Calculated properties

ZrNbGe [P4/nmm]
functional: hybrid DFT (HSE06)
volume: 19 Å³/atom

Ni₂CuAl [I4/mmm]
functional: DFT (r2SCAN)
lowest optical phonon at the zone centre (negative if imaginary): 199.1 cm⁻¹

InHCl [I4/mmm], at a pressure of 4 GPa
functional: evGW@r²SCAN
calculated band gap: 4.1 eV

AlVO4 [Fd-3m]
functional: r²SCAN+D3(BJ)-ATM
hole mass (harmonic mean over directions): 1.419 m_e

Al₂BAs₃ [Imm2], biaxial ε_∥ = +1%, (100) plane
functional: PET-OMat-S+D3(BJ) (machine-learned potential)
volume: 20 Å³/atom

reidite (ZrSiO₄), at a pressure of 5 GPa
functional: DFT-PBEsol
lowest optical phonon at the zone centre (negative if imaginary): 202.1 cm⁻¹
mean electronic relative permittivity: 4.581
long-wavelength refractive index (mean over directions): 2.140
birefringence (extraordinary less ordinary index): -0.009
measured: ZrSiO4 (phase not stated) at ambient pressure: electronic permittivity = 3.8 (from refractive index squared); ZrSiO4 (zircon, I41/amd) at ambient pressure: refractive index = 1.93 (at 589 nm, single value listed), size of the birefringence = 0.059 (at 589 nm)

NiZrO₃ [R3̄], biaxial ε_∥ = +1%, (101̄0) plane
functional: DFT (r2SCAN)
largest spin moment on one atom: 1.690 μB
energy relative to the unstrained cell: 1.676 meV/atom
mean in-plane stress, positive in tension: 2.353 GPa

CsRb2I3 [P-3m1]
functional: PET-OMAD-S (machine-learned potential)
bulk modulus: 10 GPa

Sc₂C [P6₃/mmc]
functional: DFT (r2SCAN)
resistivity times mean free path, ρλ (along c): 89.38 10⁻¹⁶ Ω m²
energy relative to the R-3m structure: 46.41 meV/atom

ordered Mg₀.₇₅Zn₀.₂₅O [Pm3̄m], -1.5% axial strain in the [111] direction
functional: WC
energy relative to the unstrained cell: 2.023 meV/atom
uniaxial stress, positive in tension: -4.646 GPa

In₄AlP₃N₂ [Cm]
functional: MS-PBEl
energy of mixing from In4AlP5 and In4AlN5 in the Imm2 structure: 105.1 meV/atom

In₂S₃ [C2/m]
functional: PET-OMat-S+D3(BJ) (machine-learned potential)
volume: 23 Å³/atom
measured: In2S3 (R-3c): volume = 21.83 Å³/atom (diffraction)

TiSiC₂ [R3m], biaxial ε_∥ = -1%, (0001) plane
functional: DFT (r2SCAN)
volume: 12 Å³/atom

In3PAsSb [P3m1]
functional: PET-MAD-S 1.6 (machine-learned potential)
bulk modulus: 53 GPa

ordered Rb₀.₅Cs₂.₅P [P3m1]
functional: hybrid DFT (HSE06)
calculated band gap: 0.4 eV

ScAl4N5 [I4/m]
functional: DFT-PBEsol
electron effective mass: 0.46 m_e